Calculated properties

With OFR2, we obtain for LaRh2PtB (P4/mmm) a formation energy from the elements of -0.76 eV per atom.
Calculations on CuBi2MnO6 (C2/m, No. 12) with HISS (remark: not the ground state) yield an electron band mass of 0.71 mₑ.
With MACE-MPA-0 (machine-learned potential), we obtain for CuPO2 (I-42d, No. 122) (on the lattice of CuBO2) a lowest zone-centre optic mode frequency (negative when imaginary) of -534.9 cm-1.
With PBEsol, we obtain for GeHf2Te3 (P-3m1, No. 164) a calculated density of 9.253 g/cm3, an average nearest-neighbour interatomic distance of 2.921 Å, an a of 3.654 Å, a cell parameter along the c axis of 12.61 Å and a mean distance d_avg of the 6 nearest atoms from the Hf site of 2.883 Å.
With PBEsol, we obtain for Sn2AsPS6 (R3, No. 146) (remark: doubtful: it includes the strain energy of another functional's geometry) a mixing energy relative to SnPS3 and SnAsS3 in the R-3 structure of 0.615 meV/atom.
Calculations on ordered Si0.5Ge0.5 (Fmmm, No. 69) (-0.5% biaxial strain in the (001) plane) with AM05 yield an energy relative to the unstrained structure of 0.500 meV/atom and an average in-plane stress (σ_xx + σ_yy)/2 (tensile > 0) of -0.707 GPa.
With r2SCAN+rVV10, we obtain for Tl3TeBr (C2/m, No. 12) (on the lattice of Tl3TeCl) an average nearest-neighbour interatomic distance of 3.183 Å and a mean distance d_avg of the 5 nearest atoms from the Br site of 3.279 Å.
Calculations on ordered Sn0.5Ge0.25Si0.25 (P-6m2, No. 187) with LDA yield a second-order elastic constant C44 of 33.17 GPa, a Poisson's ratio ν_H in the Hill approximation of 0.230, a Vickers hardness (empirical model) of 6.055 GPa, a longitudinal sound speed in the polycrystalline material of 4.643 km s⁻¹, a shear sound speed (polycrystalline) of 2.751 km s⁻¹ and a Debye temperature derived from elastic moduli of 304.3 K.
With MS-PBEl, we obtain for Au2CrO2 (P-3m1, No. 164) (+1% biaxial strain in the (0001) plane, other dimensions held) (remark: doubtful: the k-mesh, or the interpolation on it, may be too coarse) a net magnetic moment μ of 0.54 μ_B/atom.
With HSE06, we obtain for TiNi (Pmma, No. 51) (on the lattice of TiPd) a lowest zone-centre optic mode frequency (negative when imaginary) of -101.8 cm-1.
With HSE06, we obtain for Y3Fe2Cd (P4/mmm) (remark: doubtful) a lowest zone-centre optic mode frequency (negative when imaginary) of 72.62 cm-1.
With PBEsol, we obtain for zinc-blende ZnSe (F-43m) (at 2 GPa) (remark: without LO-TO splitting) a top zone-centre optical mode of 219 cm-1. Measurements on ZnSe (zincblende, F-43m) at ambient pressure find a highest zone-centre phonon of 207 cm⁻¹ (Raman scattering).